First-principles data

With r2SCANh, we obtain for LiNb3O5F6 (C2/c, monoclinic) a net spin moment of 0.00 μ_B/atom.
With r2SCAN meta-GGA, we obtain for NaCuMgSiS4 (Pc, monoclinic) a net spin moment of 0.00 μ_B/atom.
With HSE06 hybrid DFT, we obtain for Ba2HfO4 (barium hafnium oxide) (I4/mmm, tetragonal) a net spin moment of 0.00 μ_B/atom.
Calculations on silicon diselenide (SiSe2) (I-42d, tetragonal) with HSE06 hybrid DFT yield a net spin moment of 0.00 μ_B/atom.
With DFT-LDA, we obtain for intermetallic Sc2WOs3 (P63/mmc, hexagonal) a net spin moment of 0.00 μ_B/atom.
With r2SCAN meta-GGA, we obtain for Cu2Si2As3P (Cmm2, orthorhombic) a net spin moment of 0.00 μ_B/atom.
With r2SCAN+rVV10, we obtain for 15R-zinc sulfide a net spin moment of 0.00 μ_B/atom.
With r2SCAN meta-GGA, we obtain for Mg4PdCu (I422) a net spin moment of 0.00 μ_B/atom.
Calculations on Co2FeSi (Fm-3m) with r2SCAN meta-GGA yield a net spin moment of 1.50 μ_B/atom. Measurements on Co2FeSi (Fm-3m) find a saturation moment per atom of 1.5 μB (Heusler L2_1, low temperature magnetometry).
Calculations on Sc2ZrTe3 (scandium zirconium telluride) (R-3m, rhombohedral) with r2SCAN+rVV10 yield a net spin moment of 0.00 μ_B/atom.
With r2SCAN meta-GGA, we obtain for intermetallic YAg6Zn6 (Immm, orthorhombic) a net spin moment of 0.00 μ_B/atom.
With r2SCAN meta-GGA, we obtain for ordered Ta0.5Nb0.5Mo (Fm-3m, cubic) a net spin moment of 0.00 μ_B/atom.
Calculations on intermetallic Fe2Pd (P4/nmm, tetragonal) with r2SCAN meta-GGA (remark: the magnetic order is undecided) yield a net spin moment of 0.00 μ_B/atom.
With r2SCAN meta-GGA, we obtain for Rb2NaBiF6 (rubidium sodium bismuth fluoride) (P21/c, monoclinic) a net spin moment of 0.00 μ_B/atom.
With r2SCAN meta-GGA, we obtain for Y3Ga4Se (yttrium gallium selenide) (R-3m, rhombohedral) a net spin moment of 0.00 μ_B/atom.
With r2SCAN meta-GGA, we obtain for Zn2Pt2SnO8 (zinc platinum tin oxide) (Pnnm, orthorhombic) a net spin moment of 0.00 μ_B/atom.